Calculated properties

[r2SCAN] TaW8Pt [P4/nmm, No. 129], (001)-oriented surface: r²SCAN adsorption energy E_ads of molecularly adsorbed H2O = -0.57 eV
[r2SCAN] Pd3Cu2 [P4/mmm, No. 123]: volume = 13.6 Å3/atom
[r2SCAN] Ba2PbTiO6 [Fm-3m, No. 225], (100)-oriented surface, on: anion: anion-site hydrogen adsorption energy ΔE_ads = -1.63 eV
[r2SCAN] pyrochlore Mn2In2O7, (110)-oriented surface (remark: may be polar): specific surface energy = 1.63 J m⁻²
[HSE06+D3] K5SbTe [P63/mmc]: volume = 41.1 Å3/atom
[r2SCAN] Zr19N20 [R-3m, No. 166], face: (0 0 1): (001) surface energy (lowest-energy termination) = 0.21 J m⁻², work function Φ of the (001) surface (lowest-energy termination) = 6.64 eV
[r2SCAN+rVV10] Ga7Se10 [C2, No. 5]: mass density = 5.03 g cm⁻³, E_compound − E_competing phases = 30 meV per atom, atomization energy per atom = 3.50 eV/atom
[vdW-DF-cx] BiSeS [Cmc21]: volume = 25.6 Å3/atom
[r2SCAN+rVV10, with faces that a learned potential relaxed and DFT didn't] InMo3S3 [P63/m, No. 176]: E_f (5 nm NP, from slabs relaxed by MLIP, not DFT) = -0.521 eV/atom
[r2SCAN] Sc2CoGa [Amm2, No. 38], (111)-oriented surface: specific surface energy = 1.28 J m⁻²
[r2SCAN+D4] LiSbS2 [R-3]: bulk modulus B_0 = 26 GPa
[r2SCAN] Pt3Sb [I4/mmm, No. 139], (103)-oriented surface: specific surface energy = 0.96 J m⁻²
[r2SCAN+U] PbCu4Co6Mn2O16 [C2/m, No. 12]: site magnetic moment (max.) = 2.62 μ_B, magnetic polarization J = 0.00 T, energetic preference for ferromagnetism over the lowest-lying alternative ordering = -4 meV per magnetic atom
[r2SCAN] TiNbCoNiSi2 [Pmn21]: calculated band gap = 0.00 eV
[r2SCAN] MgCu3 [R-3m, No. 166], (01-12)-oriented surface: work function Φ = 4.18 eV
[r2SCAN] MoGaGe [Pnma, No. 62]: E_form = 0.00 eV/atom
[r2SCAN+U] Ti7V8SiO28 [P1, No. 1]: volume = 12.0 Å3/atom
[r2SCAN] Zr3P [P42/n, No. 86], (120)-oriented surface: specific surface energy = 1.87 J m⁻²
[r2SCAN+rVV10] Cs2Ge2SiO7 [P-1, No. 2]: elastic shear modulus = 25 GPa, modulus of elasticity = 66 GPa
[r2SCAN] CaIr2Si2 [P4/nmm, No. 129], (100)-oriented surface: work function Φ = 4.08 eV
[r2SCAN] Na3TmSi2O7 [P63, No. 173]: bulk modulus B_0 = 79 GPa
[r2SCAN] Pa3Si [Pm-3m] (remark: with spin-orbit coupling): E_compound − E_competing phases = 41 meV per atom
[r2SCAN] Mg3Ni2 [P42/mnm, No. 136], (101)-oriented surface (remark: on (101), nearest to Ni): E_a(H2(g) dissociative adsorption, r2SCAN) = 0.12 eV, TS energy for H2 bond scission calculated with the r2SCAN meta-GGA = 0.12 eV
[r2SCAN+rVV10] In3AsSe3 [R3m]: E_form = -0.58 eV/atom
[r2SCAN] Sr15Ti16N32 [P4mm, No. 99]: E_form = -1.54 eV/atom
[r2SCAN] NaGdGe28Se6S24 [P-1, No. 2] (remark: the magnetic order is undecided): site magnetic moment (max.) = 6.96 μ_B, magnetic polarization J = 0.06 T, energetic preference for ferromagnetism over the lowest-lying alternative ordering = 0.0 meV per magnetic atom
[r2SCAN+rVV10] SeO2 [Pbcm, No. 57]: calculated band gap = 3.51 eV
[r2SCAN] Sr9Ir5O24 [R-3c]: bulk modulus B_0 = 85 GPa
[r2SCAN+rVV10] BaAl2Te4 [P2/m], (230) surface: specific surface energy = 0.45 J m⁻²
[r2SCAN] ThFe2SiC [Cmcm, No. 63]: net magnetization = 0.00 Bohr magnetons per atom
[LDA] Ir2TaAl [I4/mmm]: elastic shear modulus = 103 GPa, modulus of elasticity = 277 GPa
[r2SCAN] AlTaO4 [Pbcn]: volume = 10.0 Å3/atom; vs observed: volume 10.06 Å³/atom (diffraction)